Simulation summary

At the SevenNet-0 (machine-learned potential) level, orthorhombic Ni2Ge shows a V/N of 11.9 Å³ per atom.
At the PBE level, Sn3Cu8Ni (I-4m2, No. 119) shows a V/N of 14.8 Å³ per atom.
According to PBEsol, Mg2SSe (P3m1, No. 156) has a V/N of 24.3 Å³ per atom.
At the PBEsol level, tetragonal PtS (under biaxial strain of +2% in the (001) plane) shows a V/N of 18.7 Å³ per atom. In experiments on unstrained PtS (P42/mmc), the volume is 18.36 Å³/atom (diffraction).
At the PBE level, Y4LaN5 (R-3m, No. 166) (under biaxial strain of -1% in the (0001) plane) shows a V/N of 15.3 Å³ per atom.
According to PBEsol, AgK2SbBr6 (Fm-3m, No. 225) has a V/N of 33.3 Å³ per atom.
According to PBEsol, GaIn3P4 (Pmm2, No. 25) (under biaxial strain of +1.5% in the (001) plane) has a V/N of 24.3 Å³ per atom.
According to PBE+U, NiLi4Si2O7 (Cc, No. 9) has a V/N of 10.3 Å³ per atom.
At the r2SCAN+rVV10 level, rock-salt LaS shows a V/N of 25.2 Å³ per atom. In the lab, it shows a volume of 25.08 Å³/atom (diffraction).
At the LDA level, ScGe2SbS5 (P3m1) shows a V/N of 20.0 Å³ per atom.
At the SevenNet-0 (machine-learned potential) level, Ta2O5 (Pmmn, No. 59) shows a V/N of 14.2 Å³ per atom. As measured, Ta2O5 (Pmmm) has a volume of 12.73 Å³/atom (diffraction).
At the SevenNet-l3i5 (machine-learned potential) level, Zr4HfO10 (R-3m, No. 166) (at a pressure of 9 GPa) shows a V/N of 10.9 Å³ per atom.
At the PET-OMat-S (machine-learned potential) level, GaScN2 (R-3m, No. 166) shows a V/N of 10.7 Å³ per atom.
At the PBE level, InAg (P-6m2, No. 187) (under biaxial strain of +1% in the (11-20) plane) shows a V/N of 21.4 Å³ per atom.
According to PBEsol, B2 CoFe (Pm-3m) has a V/N of 11.0 Å³ per atom. Experiment gives CoFe (Pm-3m) a volume of 11.66 Å³/atom (diffraction).
At the PET-OMat-S (machine-learned potential) level, Cr2CN (P4/mmm, No. 123) shows a V/N of 8.7 Å³ per atom.
At the SevenNet-l3i5 (machine-learned potential) level, GeSO3 (P21/m, No. 11) (remark: doubtful: it relaxed to a cell whose proportions differ from the given one's by over 8%) shows a V/N of 18.4 Å³ per atom.
At the PBEsol level, V2SeS (Imm2, No. 44) shows a V/N of 13.9 Å³ per atom.
At the PBE+D3(BJ) level, Pt2VSe6 (P-3m1, No. 164) shows a V/N of 20.0 Å³ per atom.
At the PET-MAD-S 1.6 (machine-learned potential) level, HfNb2MoN4 (Cm) (-1.5% uniaxial strain along [001]) shows a V/N of 10.6 Å³ per atom.
At the TPSS level, cubic perovskite NbSrO3 shows a V/N of 13.6 Å³ per atom. Measurements on NbSrO3 (Pnma) find a volume of 13.07 Å³/atom (diffraction).
At the PBE level, LiCuI2 (P4/mmm) shows a V/N of 25.0 Å³ per atom.
According to r2SCAN, Cd4CF4 (I4/mmm, No. 139) has a V/N of 13.6 Å³ per atom.
At the PBE level, VN (P63mc, No. 186) (under biaxial strain of +0.5% in the (0001) plane) shows a V/N of 10.8 Å³ per atom. When unstrained VN (Fm-3m) is measured, the volume is 8.79 Å³/atom (diffraction).